r2SCAN+SOC run on WAlO4 (Cmmm) finished: density of states within about 0.2 eV of the Fermi level = 0.168 states/eV per atom
PET-OMat-S (machine-learned potential) run on Hg2TlAlCl4 (Cm) (remark: doubtful: it relaxed to a cell whose proportions differ from the given one's by over 8%) finished: formation energy = -1.20 eV/atom
r2SCAN+D3(BJ) run on Ga5Al3TeSe7 (P3m1), external pressure of 3 GPa finished: hole mass (harmonic mean over directions) = 0.279 m_e
DFT-PBEsol run on Ti3B2O (C2/m) finished: bulk modulus = 208 GPa
DFT-r2SCAN run on CeAu2Ga2 (I4/mmm) finished: formation energy = -0.63 eV/atom
WC run on RbNaIrF6 (P312) (remark: doubtful: it includes the strain energy of another functional's geometry) finished: formation energy = -2.14 eV/atom
PET-OMAD-S (machine-learned potential) run on Zr6C (P-31m) finished: formation energy = -0.24 eV/atom
DFT-HSE06 run on MgZrN2 (I41/amd) finished: calculated smallest direct gap = 1.590 eV, hole mass (harmonic mean over directions) = 0.419 m_e
DFT-r2SCAN run on Rb2PdPtO4 (Amm2) finished: calculated band gap = 0.00 eV
optB88-vdW run on FeIr7 (Fm-3m) (remark: not the ground state) finished: net magnetic moment = 0.40 μB/atom
rVV10 run on C22F14 (tetradecafluoropentacene) (C2/m), external pressure of 4 GPa finished: volume = 10.5 Å³/atom; vs lab value: C22F14 (C2/m) at ambient pressure: volume = 12.50 Å³/atom (diffraction)
rev-vdW-DF2 run on PtMoS4 (C2/m) finished: density of states within about 0.2 eV of the Fermi level = 0.534 states/eV per atom